{"formula": "monoclinic Bi₅Re₂O₁₂", "sg": "C2/m", "xc": "DFT-PBEsol", "calculated density [g/cc]": 9.79, "electronic density of states at the Fermi level N(EF) [per eV per atom]": 0.22}
{"formula": "orthorhombic NaRhPtB₂", "sg": "Fdd2", "xc": "DFT-PBE", "formation energy from the elements [eV per atom]": -0.3}
{"formula": "TlInSe2", "sg": "I-4m2", "xc": "hybrid DFT (HSE06)", "calculated energy gap [eV]": 1.5, "measured": "TlInSe2 (I4/mcm): band gap = 1.18 eV (300 K, optical absorption edge)"}
{"formula": "orthorhombic Lu₂O₂IBr", "sg": "Pmma", "xc": "HSEsol", "formation energy from the elements [eV per atom]": -3.0}
{"formula": "hexagonal Na₂IrSi₃", "sg": "P6₃/mmc", "xc": "DFT (r2SCAN)", "cell volume per atom [Å^3/atom]": 16}
{"formula": "monoclinic K₂SbBr₆", "sg": "P2₁/c", "xc": "r2SCAN+rVV10", "formation energy from the elements [eV per atom]": -1.2}
{"formula": "Ba2AuAs", "sg": "Fm-3m", "xc": "DFT (r2SCAN)", "calculated density [g/cc]": 7.14, "formation energy with respect to competing phases [meV/atom]": 24, "cohesive energy of the solid [eV per atom]": 3.73}
{"formula": "trigonal K₂FeH₆", "sg": "P-3m1", "case": "no spin", "xc": "DFT (r2SCAN)", "cell volume per atom [Å^3/atom]": 11}